Y3Co(001) slab in #62, 15.4 Å slab by DFT-HSE06 => computed E_gap 0.00 eV [experiment: bulk Y3Co (Pnma): band gap = 0 eV (a metal, no gap)]
Ca2W2N5(001) slab in #12, 17.1 Å slab by DFT-r2SCAN => computed E_gap 0.00 eV
La2Fe2Al2C in C2/m, (010) surface, 6.3 Å film by DFT-r2SCAN => computed E_gap 0.00 eV
SnHg3S4 in #215 by DFT-HSE06 => computed E_gap 1.02 eV
Sc3CuZn3Si2 in #189 by DFT-HSE06 => computed E_gap 0.00 eV
Mo3N2(10-11) slab in #167, 6.2 Å slab by BEEF-vdW => computed E_gap 0.00 eV
PtPd4Cu4(001) slab in #139, 7.4 Å slab by r2SCAN+rVV10 => computed E_gap 0.00 eV
Ba2HgAsBi in Cmc21, (100) surface, 4.8 Å film by HSE12 => computed E_gap 1.26 eV
Sc2SbSe in Pnma by r2SCAN-L => computed E_gap 0.00 eV
Co5Pt6Cu, (010) film, about 11 Å thick ({110} on the underlying tetragonal axes) by HISS => computed E_gap 0.00 eV
K2TlVSe4(001) slab in #121, 15.3 Å slab by BEEF-vdW => computed E_gap 0.98 eV
MgCd2Zn5O8 in #6 by mBJ => computed E_gap 2.16 eV
ScZr4N5(110) slab in #87, 15.2 Å slab by DFT-PBEsol => computed E_gap 0.00 eV
Ta2VO6(010) slab in #12, 3.7 Å slab by DFT-HSE06 => computed E_gap 1.59 eV
AlSnO3(10-10) slab in #162, 8.6 Å slab by DFT-PBEsol => computed E_gap 2.02 eV
RuRhAlSi(110) slab in #216, 4.2 Å slab by r2SCAN+D3(BJ) => computed E_gap 0.00 eV
Fe5Ir(100) slab in #65, 4.0 Å slab by DFT-HSE06 => computed E_gap 0.00 eV
h-ScRuSi(10-10) slab, 11.9 Å slab by DFT-PBEsol => computed E_gap 0.00 eV [experiment: bulk ScRuSi (Pnma): band gap = 0 eV (a metal, no gap)]
Hf3ZrZn2In5 in #6 by DFT-PBEsol => computed E_gap 0.00 eV
ordered Hf0.5Zr2.5C2(100) slab in #12, 20.8 Å slab by optB88-vdW => computed E_gap 0.00 eV
Ge2Si10H3, nanosheet by sX-LDA => computed E_gap 0.94 eV
Nb2Pd in #69 by DFT-HSE06 => computed E_gap 0.00 eV
InCuHfS3 in #11 by DFT-r2SCAN => computed E_gap 0.86 eV
RbAgF2(10-10) slab in #166, 4.7 Å slab by HSE03 => computed E_gap 3.26 eV
HfTa5W6 in Immm, (001) surface, 20.5 Å film by DFT-HSE06 => computed E_gap 0.00 eV
BaPb2PdO4 in #139 by DFT-r2SCAN => computed E_gap 0.00 eV
MgPd3P(010) slab in #11, 7.8 Å slab by SOGGA => computed E_gap 0.00 eV
ScCuOS(101) slab in #129, 6.6 Å slab by DFT-PBEsol (remark: doubtful: the cells may differ in a second way, such as a distortion that only some of them made, so their differences needn't come from the stated change) => computed E_gap 1.03 eV
AuCu3In in #74 by DFT (LDA) => computed E_gap 0.00 eV
TaCo2Ni, (0001) film, about 12 Å thick (on the ordered crystal's own axes), with Cu for the outermost Co by DFT-r2SCAN => computed E_gap 0.00 eV
ordered Mg0.5Zn0.5S(11-20) slab in #156, 7.8 Å slab by HSE12 => computed E_gap 4.44 eV
β-nickel pyrophosphate(110) slab, 14.9 Å slab by r2SCAN+rVV10 (remark: not the ground state) => computed E_gap 2.02 eV